Simulation summary

La$_{2}$AgInSb$_{4}$ (space group P-4m2, tetragonal)
functional: PBEsol
formation energy: -0.66 eV atom⁻¹

CdZn$_{2}$S$_{3}$ (space group P3m1, trigonal), -3% axial strain in the [11-20] direction
functional: HSE06@PBE
calculated energy gap: 2.26 eV

Tl$_{6}$TeO$_{6}$ (space group R-3, rhombohedral)
functional: PBE
calculated energy gap: 1.54 eV

wurtzite silicon carbide, initial structure: wurtzite
functional: LDA
remark: doubtful: it includes the strain energy of another functional's geometry
formation energy: -0.28 eV atom⁻¹
lab value: SiC (phase not stated): formation enthalpy -65.3 kJ/mol (298 K, marked uncertain)

Pd3PtAl3Ge (space group R3), -0.8% biaxial strain in the (0001) plane
functional: PET-OMAD-S (machine-learned potential)
volume: 14.3 Å³/atom

lithium gallate (space group I4$_{1}$/amd, tetragonal)
functional: PBEsol
formation energy: -2.05 eV atom⁻¹

AuOH (space group Fddd, orthorhombic)
functional: BLYP
volume: 12.1 Å³/atom

AuC6 (space group P6/mmm), at 12 GPa
functional: PBE
electronic DOS in a window of about ±0.2 eV centered on the Fermi energy: 0.136 states/eV per atom

TaV2MoO6 (space group R3)
functional: PBE
electronic DOS in a window of about ±0.2 eV centered on the Fermi energy: 0.451 states/eV per atom
spin polarisation near the Fermi level: 75.32 %
max. atomic spin moment m$_{s}$: 1.470 μ_B

SnWO$_{5}$ (space group Pm, monoclinic), applied [100]–[010] shear of +3.6%
functional: LDA
remark: doubtful: the cells may differ in a second way, such as a distortion that only some of them made, so their differences needn't come from the stated change
m$_{h}$* (harmonic average over directions): 2.215 mₑ

Ga$_{2}$SeS (space group P3m1, trigonal), biaxially strained by -3% in the (0001) plane
functional: PBE+D3(BJ)
ε$_{zz}$ (z normal to the (0001) plane): 1.567 %

HfVO$_{4}$ (space group P-4m2, tetragonal)
functional: MACE-MPA-0 (machine-learned potential)
volume: 10.5 Å³/atom

InAlO$_{3}$ (space group C2/m, monoclinic)
functional: PBE
volume: 11.3 Å³/atom

iron oxychloride (space group P2/c, monoclinic), -1% axial strain in the [100] direction
functional: rev-vdW-DF2
max. atomic spin moment m$_{s}$: 3.556 μ_B
strain energy E$_{s}$: 0.589 meV per atom
uniaxial tensile stress (negative in compression): -1.103 GPa

InGaSe$_{2}$ (space group I222, orthorhombic)
functional: PBEsol
volume: 24.4 Å³/atom

ScCrInC (space group P-6m2, hexagonal)
functional: PBE
remark: doubtful: it includes the strain energy of another functional's geometry
formation energy: -0.26 eV atom⁻¹

AlVC$_{2}$ (space group P3m1, trigonal)
functional: PW91
electronic DOS in a window of about ±0.2 eV centered on the Fermi energy: 0.212 states/eV per atom

LuBi$_{2}$O$_{4}$Cl (space group P4/mmm, tetragonal), biaxially strained by -0.5% in the (001) plane
functional: PET-OMat-S+D3(BJ) (machine-learned potential)
volume: 16.1 Å³/atom
lab value: unstrained LuBi2O4Cl (P4/mmm): volume 16.18 Å³/atom (diffraction)

indium monosulfide (space group I4/mcm, tetragonal)
functional: PBE
theoretical density: 4.621 g/cm^3
mean NN distance: 2.720 Å
lattice parameter a: 7.955 Å
cell parameter along the c axis: 6.673 Å
mean bond length between the S site and its 2 nearest neighbours: 2.515 Å
lab value: InS (orthorhombic, Pnnm): density 5.2 g/cm³ (298 K)

TiSn$_{3}$S$_{3}$Se$_{5}$ (space group P3m1, trigonal), biaxially strained by +0.5% in the (0001) plane
functional: PBE+D3(BJ)
lattice parameter a: 3.725 Å
cell parameter along the c axis: 23.48 Å
theoretical density: 5.267 g/cm^3
mean NN distance: 2.622 Å
shortest Sn–neighbor distance in the first coordination shell: 2.603 Å
longest Sn bond length in the first coordination shell: 2.698 Å

ZrSnTe4 (space group P-3m1)
functional: PBE+D3(BJ)
volume: 29.9 Å³/atom

KRbY$_{2}$Cd$_{2}$As$_{4}$ (space group Cm, monoclinic), biaxially strained by -1.5% in the (001) plane
functional: PBEsol
remark: doubtful
m$_{e}$*: 0.33 mₑ

WMo3S8 (space group Pmm2)
functional: GFN1-xTB (tight binding)
remark: doubtful: it relaxed to a cell whose proportions differ from the given one's by over 8%
volume: 17.6 Å³/atom

Ga$_{2}$NAs (space group P3m1, trigonal), lattice fixed to that of Ga$_{2}$NP
functional: PW91
electronic DOS in a window of about ±0.2 eV centered on the Fermi energy: 0.122 states/eV per atom